{"compound": "hexagonal SrGa3Te4", "space_group": "P-6m2, #187", "method": "r2SCAN+rVV10", "atomic volume [Å3/atom]": 34}
{"compound": "cubic Tl2RaO4", "space_group": "Fd-3m, #227", "method": "r²SCAN", "computed Eg [eV]": 0.8}
{"compound": "alpha-PdCl2", "space_group": "Pnnm", "method": "HSE06+D3", "computed smallest direct gap [eV]": 2.89, "density ρ [g/cm3]": 4.33, "decomposition energy (negative if stable) [meV per atom]": 18, "expt.": "density 4 g/cm³ (orthorhombic, 291 K)"}
{"compound": "rhombohedral Y2O3", "space_group": "R-3c, #167", "method": "r²SCAN", "clamped-ion permittivity ε∞ computed with the r2SCAN functional": 3.86, "expt.": "Y2O3 (Ia-3): electronic permittivity 3.64"}
{"compound": "cubic Ti3Cu", "space_group": "Pm-3m, #221", "method": "r²SCAN", "atomic volume [Å3/atom]": 16, "expt.": "Ti3Cu (P4/mmm): volume 15.53 Å³/atom (diffraction)"}
{"compound": "rhombohedral LuTi3(BO3)4", "space_group": "R32, #155", "method": "r²SCAN", "largest local moment [Bohr magnetons]": 0.72, "spontaneous magnetization [T]": 0.17, "energy gain of the FM state over the most stable alternative spin configuration [meV per magnetic atom]": 1}
{"compound": "half-Heusler ScPdSb", "method": "r²SCAN", "elastic shear modulus [GPa]": 51, "Young's modulus of elasticity [GPa]": 132}
{"compound": "orthorhombic Tm2O3", "space_group": "Pmn21, #31", "method": "r²SCAN", "atomic volume [Å3/atom]": 13, "expt.": "Tm2O3 (Ia-3): volume 14.43 Å³/atom (diffraction)"}
{"compound": "monoclinic SbTeI", "space_group": "C2/m, #12", "method": "optB86b-vdW", "E_f [eV per atom]": -0.2, "expt.": "formation enthalpy -55.9 kJ/mol, or -0.193 eV per atom (at 298 K, by electromotive force measurements)"}
{"compound": "orthorhombic WMoTe4", "space_group": "Pmn21, #31", "method": "r2SCAN+rVV10", "total magnetic moment per atom [μ_B/atom]": 0.0}
{"compound": "trigonal BeRe2O8", "space_group": "P-3m1, #164", "method": "r2SCAN+rVV10", "atomic volume [Å3/atom]": 14}
{"compound": "Ca2Ir3Pt6B6", "space_group": "P6/mmm", "method": "r²SCAN", "atomic volume [Å3/atom]": 14}
{"compound": "RbNaCu2O4", "space_group": "Pmmn", "method": "r2SCAN+rVV10", "elastic shear modulus [GPa]": 19, "Young's modulus of elasticity [GPa]": 51}
{"compound": "monoclinic Ag2ZrSe3", "space_group": "C2/m, #12", "method": "r²SCAN", "E_f [eV per atom]": -0.8}
{"compound": "hexagonal CsNiBr3", "space_group": "P63/mmc, #194", "method": "r2SCAN+rVV10", "E_f [eV per atom]": -1.3}
{"compound": "rhombohedral MgMnO2", "space_group": "R-3m, #166", "method": "PBE", "total magnetic moment per atom [μ_B/atom]": 0.0}